Computed values

1. Sr3CaRh6Mg2 (R3m): PET-OMat-S (machine-learned potential) V/N 20.2 A^3/atom
2. Cu2ZnSnSe2S2 (Fmm2), superlattice, 1/1 stacking: DFT (r2SCAN) V/N 21.4 A^3/atom
3. TeSe3O8 (Ama2): MACE-MPA-0+D3(BJ) (machine-learned potential) V/N 15.3 A^3/atom
4. Si4C3Ge (P-43m), pressurized to 4 GPa: DFT (PBEsol) V/N 12.3 A^3/atom
5. cubic potassium tantalate, uniaxial [111] strain of -2%: hybrid DFT (HSE06) V/N 12.6 A^3/atom [experiment: unstrained KTaO3 (Pm-3m): volume 12.69 Å³/atom (298 K, diffraction)]
6. Sr2RuN2 (I4/mmm): DFT (PBEsol) V/N 18.7 A^3/atom
7. YZrPd2Sb2 (P-3m1): hybrid DFT (HSE06) V/N 21.1 A^3/atom
8. NaBC (P63/mmc), biaxial ε_∥ = -3%, (0001) plane: DFT (r2SCAN) V/N 8.9 A^3/atom
9. ScNbO4 (C2/m): PET-OMAD-S (machine-learned potential) V/N 13.6 A^3/atom
10. CaZr2Co2 (I4/mmm): HISS V/N 19.7 A^3/atom
11. Hg4PbSe4Te (Imm2): DFT-LDA V/N 30.9 A^3/atom
12. TiNb6In (Pm-3): SevenNet-0 (machine-learned potential) V/N 18.8 A^3/atom
13. BaAgGe (P-6m2): PET-OMat-S (machine-learned potential) V/N 29.6 A^3/atom
14. SrCaF4 (I41/amd): PET-MAD-S 1.6+D3(BJ) (machine-learned potential) V/N 14.7 A^3/atom
15. CaSc2Au3 (P4/mmm): rSCAN V/N 20.7 A^3/atom
16. WC-type molybdenum monocarbide, biaxial ε_∥ = -1%, (0001) plane: PET-OMAD-S (machine-learned potential) V/N 10.0 A^3/atom
17. Zr4PtCu (I422): DFT (PBEsol) V/N 19.0 A^3/atom
18. NaLaIn2I6 (R3): PET-OMAD-S (machine-learned potential) V/N 42.8 A^3/atom
19. Hg3CdSe2Te2 (R3m): DFT (r2SCAN) V/N 32.3 A^3/atom
20. Sc3Ru2Tl (P4/mmm): hybrid DFT (HSE06) V/N 18.4 A^3/atom
21. Si5Ge (P3m1): hybrid DFT (HSE06) V/N 20.5 A^3/atom
22. ZnTi2Mo (P4/mmm): PET-OMat-S (machine-learned potential) V/N 15.9 A^3/atom
23. BaMgN12 (F222): r2SCAN-L V/N 13.9 A^3/atom
24. Al2Ge (P63/mmc): HSE06+D3(BJ) V/N 21.4 A^3/atom